Simulation summary

crystal & symmetry & experimental value & method & cell volume per atom [Å³/atom] \\
\hline
trigonal Ba$_{2}$MgH$_{6}$ & P$\bar{3}$m1 & - & r²SCAN+rVV10 & 14 \\
orthorhombic Tl$_{2}$BaBr$_{4}$ & Pmmn & - & r²SCAN+rVV10 & 34 \\
monoclinic TaV$_{3}$H$_{4}$ & C2/m & - & PBEsol & 8 \\
trigonal Mg$_{2}$CuAsS & P3m1 & - & r2SCAN & 21 \\
monoclinic BaSrMg$_{2}$S$_{4}$ & Cm & - & r²SCAN+rVV10 & 25 \\
orthorhombic Nb$_{2}$Pt$_{3}$Sn$_{2}$Sb & Imm2 & - & r2SCAN & 23 \\
orthorhombic NH$_{4}$Cl$_{3}$ & Pnma & - & optB86b-vdW & 14 \\
rhombohedral CsSnF$_{3}$ & R3m & CsSnF3 (P21/c): volume = 22.72 Å³/atom (296 K, diffraction) & rev-vdW-DF2 & 22 \\
triclinic Sb$_{2}$O$_{2}$ICl & P$\bar{1}$ & - & r2SCAN & 27 \\
monoclinic NiGeSe & P2$_{1}$/c & - & r²SCAN+rVV10 & 16 \\
monoclinic La$_{5}$As$_{2}$O$_{10}$(N$_{3}$) & C2/m & - & r²SCAN+rVV10 & 15 \\
monoclinic ZrTe$_{3}$ & P2$_{1}$/m & volume = 28.95 Å³/atom (293 K, diffraction) & r²SCAN+rVV10 & 30 \\